Computed values

We ran PBEsol on orthorhombic TaOS in Pmn21, orthorhombic (at 3 GPa) and found that its V/N is 14.9 A^3/atom.

We ran PBEsol on trigonal InAl2As2Bi in P3m1, trigonal and found that its V/N is 27.2 A^3/atom.

We ran r2SCAN on Cd2Be2ZnTe5 in R3m and found that its V/N is 28.7 A^3/atom.

We ran PBEsol on SiC in P-6m2 and found that its V/N is 9.0 A^3/atom. When SiC (R3m) is measured, the volume is 10.33 Å³/atom (diffraction).

We ran PET-OMat-S (machine-learned potential) on tetragonal strontium copper iron oxide (Sr3CuFe2O6) in P4/mmm, tetragonal (+0.8% biaxial strain in the (001) plane) and found that its V/N is 14.2 A^3/atom.

We ran PBEsol on cubic copper iron sulfide (CuFe2S4) in Fd-3m, cubic (at 1.5 GPa) and found that its V/N is 14.7 A^3/atom.

We ran PET-MAD-S 1.6 (machine-learned potential) on monoclinic NaLaAg2Zn2 intermetallic in Cm, monoclinic and found that its V/N is 21.6 A^3/atom.

When monoclinic iron titanium sulfide (FeTi2S4) in C2/m, monoclinic (+2% biaxial strain in the (001) plane) is calculated with PBEsol, the V/N is 15.1 A^3/atom.